DFT results

BAs (P6_3/mmc) was studied in r²SCAN+rVV10 (remark: doubtful: the gap is so narrow that the bands may be crossed or inverted), where its theoretical minimum vertical band gap equals 0.201 eV. As measured, BAs (zinc blende, F-43m) has a smallest direct gap of 4.12 eV (300 K, spectroscopic ellipsometry).
The neutral O vacancy (V_O) (next to 2 Hf, 1 Nb and 1 Zr) in HfZrNb2O8 (Pm) (cell size N_atoms = 24) was studied in PBEsol, where its DOS within ~0.4 eV of E_F equals 0.419 states/eV per atom.
Within rigid-ion Morse (force field), ZnSiO3 (R32) is found to have a G_VRH of 73.55 GPa, an isotropic Young's modulus in the Voigt–Reuss–Hill (VRH) scheme of 198.5 GPa, a second-order elastic constant C11 of 344.8 GPa, a second-order elastic constant C12 of 187.5 GPa, a second-order elastic constant C13 of 110.3 GPa and a second-order elastic constant C33 of 473.0 GPa.
the MnFeNi2 (100) surface (I-4m2) (3.6 Å thick layer) was studied in PBE, where its DOS within ~0.2 eV of E_F equals 1.068 states/eV per atom and its maximum spin magnetic moment on a single atom equals 3.893 μB.
ordered Sn0.125Ge0.125Si0.75 (Cm) was studied in GFN1-xTB (tight binding), where its polycrystalline transverse sound velocity equals 3.501 km/s and its Debye characteristic temperature from elastic data equals 408.1 K.
Within LDA, an Al atom occupying a Zn lattice site (Al_Zn) (site 1 of 2) in Mg2ZnO3 (P3m1) (1 of 6 replaced) is found to have a ΔE_sub of -2.44 eV.
Within LDA, a neutral Ge vacancy (next to 1 Ge and 3 Sn) in SnGeSi (P3m1) (24-atom cell, from the pure elements) (remark: doubtful: it includes the strain energy of another functional's geometry) is found to have an energy of formation of 1.87 eV.
Within PBE+D3(BJ), a sheet of BiSbS2I2 (Pmc21) (2 layers) is found to have an energy of cleavage of 0.60 J/m^2.